rev-vdW-DF2 predicts that sulvanite-type TaCu3Se4 (P-43m, #215) (remark: doubtful: it includes the strain energy of another functional's geometry) has a formation energy from the elements of -0.47 eV per atom.
PBE+D3(BJ) predicts that the (010) face of GeSnO4 (Cmmm, #65) (film 13.1 angstroms in thickness) (remark: doubtful: it includes the strain energy of another functional's geometry) has a surface energy of 1.30 J m-2.
r2SCAN+D3(BJ) predicts that a sheet of WMo3S8 (Cm) (2 layers) (remark: doubtful) has a conduction band minimum below the vacuum level of 4.27 eV.
LDA (VWN) predicts that Fe3Ni3Au2 (P2/m) has a magnetic moment of 1.20 μB/atom.
DFT (LDA) predicts that the (110) face of GeSe2 (I-42d, #122) (film 10.7 angstroms in thickness) has a valence band maximum below the vacuum level of 6.30 eV.
PBE+D3(BJ) gives a neutral S-on-Se antisite (site 2 of 3) in Ga4Se3S (P3m1) (under +2% of biaxial strain in the (0001) plane, 32-atom cell) an average outward movement of the atoms coordinating the defect site of -0.036 Å and a largest displacement of a host atom of 0.037 Å.
DFT-PBE predicts that the (010) surface of alpha-PbO2-type GeO2 (Pbcn) (10.8 Å film) has a valence band maximum below the vacuum level of 7.71 eV.
PBE0@PBE gives a nanosheet of Ga4SeS3 (Cm, #8) (2L) a calculated bandgap of 3.47 eV.
HSE06@PBE gives a thin film exposing the (110) face of GaP (around 10 angstroms thick, outermost phosphorus swapped out for arsenic) a calculated bandgap of 1.40 eV.
DFT-r2SCAN gives t-VLaO4 a unit-cell edge length a of 7.462 Å and a c of 6.549 Å. Measurements on it find a = 7.457, c = 6.548 Å (powder).
PET-MAD-S 1.6 (machine-learned potential) predicts that a N_C[0] center in TiHf2CN2 (Imm2, #44) (30 atoms per supercell, pure elements as reference) has an E_f of -1.45 eV.
PET-MAD-S 1.6 (machine-learned potential) predicts that AlGaSb2 (P-4m2, #115) has a volume of 29.2 Å³ per atom.
DFT-PBEsol gives Tl3AsSe2S (Cm) a volume of 26.9 Å³ per atom.
HSE06@PBE gives GaAlAs2 (P3m1) a calculated bandgap of 1.45 eV.
PET-OMAD-S (machine-learned potential) gives a Va_Li[0] center in CaLi2 (Fd-3m, #227) (Li-rich limit, 24-atom supercell) an E_f of 0.64 eV.
DFT-PBEsol predicts that Co2MgS4 (Fd-3m, #227) has a unit-cell edge length a of 9.665 Å, a calculated density of 3.979 g cm⁻³, a mean nearest-neighbour distance of 2.271 Å and a mean interatomic distance between magnesium and its 4 nearest neighbouring atoms of 2.409 Å.
MS2 predicts that a H_i[0] center in ThB6 (Pm-3m, #221) (calculated in a cell of 28 atoms) has a near-Fermi-level density of states (DOS, window half-width ≈ 0.4 eV) of 0.214 states/eV per atom.
DFT-PBE predicts that the (110) surface of zinc-blende HgSe (F-43m) (4.4 Å film) has a surface energy of 0.09 J m-2.
RPBE gives the (11-20) surface of wurtzite AlSb (P63mc) (6.5 Å film) (remark: doubtful: it includes the strain energy of another functional's geometry) a surface energy of 0.42 J m-2.
r2SCAN+D3(BJ) predicts that a nanosheet of MoTe4Br (P-1, #2) (2L) has a valence band maximum below the vacuum level of 5.13 eV.
PBEsol+D3(BJ) predicts that a sheet of Sb2SSeTe (Pm) (1 layer) (remark: doubtful) has a valence band maximum below the vacuum level of 5.14 eV.
DFT-r2SCAN predicts that a neutral Sb vacancy in InAlPSb (P3m1) (36-atom cell) has an average outward movement of the atoms coordinating the defect site of -0.177 Å and a largest displacement of a host atom of 0.607 Å.
SevenNet-0+D3(BJ) (machine-learned potential) gives wurtzite ZnTe (P63mc, #186) a volume of 28.2 Å³ per atom. As measured, ZnTe (P63mc) has a volume of 27.59 Å³/atom (diffraction).
DFT-PBEsol predicts that WCrNb5TiC4 (Pm, #6) has a calculated density of 8.552 g cm⁻³, a mean nearest-neighbour distance of 2.104 Å, a unit-cell edge length a of 4.827 Å, a cell parameter along the b axis of 3.044 Å, a c of 10.53 Å and a β (conventional cell) of 91.28 deg.
DFT-r2SCAN predicts that a N_i[0] center in Ge5SiN8 (I-4, #82) (28 atoms per supercell, pure elements as reference) has an E_f of 4.19 eV.
DFT-HSE06 gives a nanosheet of Bi2Te3 a calculated maximum bandgap in the neighbourhood of the Fermi energy of 1.472 eV and a calculated HOMO-LUMO energy gap ΔEHL of 1.472 eV.
MACE-MPA-0+D3(BJ) (machine-learned potential) gives Al3InO6 (R3, #146) a formation energy from the elements of -2.84 eV per atom.
SevenNet-l3i5 (machine-learned potential) gives CsGaS2-mC16 (C2/c) a GH of 5.37 GPa, a polycrystalline Young's modulus (Hill) of 14.07 GPa, a Poisson's ratio (Hill) of 0.311, a polycrystalline P-wave velocity of 2.422 km/s, a transverse elastic wave velocity in the polycrystal of 1.267 km/s and an elastic Debye temperature θD of 131.4 K.
B3LYP gives Li2NaSb (P63mc, #186) a calculated bandgap of 2.07 eV.
DFT-r2SCAN gives an Y_In[0] center in InY3P4 (Pm-3m, #221) (32 atoms per supercell, pure elements as reference) an E_f of -3.86 eV.
DFT-PBE predicts that Sc3Y2N5 (Immm, #71) has a lowest zone-center optical phonon frequency (negative if imaginary) of 36.80 cm^-1.
DFT-PBE predicts that a nanosheet of TiCl3 has a valence band maximum below the vacuum level of 5.20 eV.